Calculated properties

Formula	Space group	System	Functional	Mean atomic volume [Å^3/atom]	measured
tetragonal Ru2Si3	P-4c2	-3% uniaxial strain along [001]	PET-MAD-S 1.6+D3(BJ) (machine-learned potential)	13.3	unstrained Ru2Si3 (P-4c2): volume 13.47 Å³/atom (diffraction)
Ca$_{2}$Mn$_{2}$N	#123	biaxially strained by +1% in the (001) plane	CHGNet 0.3.0 (machine-learned potential)	19.6	-
PbGeO$_{2}$	#8	-	rev-vdW-DF2	17.5	-
Hf2Zr2VN5	R-3m	-	vdW-DF2	12.1	-
ordered W$_{0.25}$Mo$_{0.75}$S$_{2}$	#44	-	PBE+D3(BJ)	17.3	-
TiSi2O6	C2	+1% uniaxial strain along [010]	rigid-ion Morse (force field)	14.5	-
ordered Sc$_{0.75}$In$_{0.25}$N	#65	under uniaxial strain of +2% in the [001] direction	DFT (PBE)	12.0	-
CuCdInO3	P3m1	at 5 GPa	PET-MAD-S 1.6 (machine-learned potential)	11.7	-
InScSe3	P63/mmc	-	DFT (PBE)	27.3	-
Pb$_{2}$TiHfO$_{6}$	#123	-	MACE-MPA-0 (machine-learned potential)	13.5	-
ordered W$_{0.375}$Mo$_{0.625}$N	#8	biaxially strained by +1% in the (001) plane	DFT (PBE)	10.3	-
CoAl$_{4}$	#87	under uniaxial strain of +1.6% in the [001] direction	PET-OMat-S (machine-learned potential)	14.3	-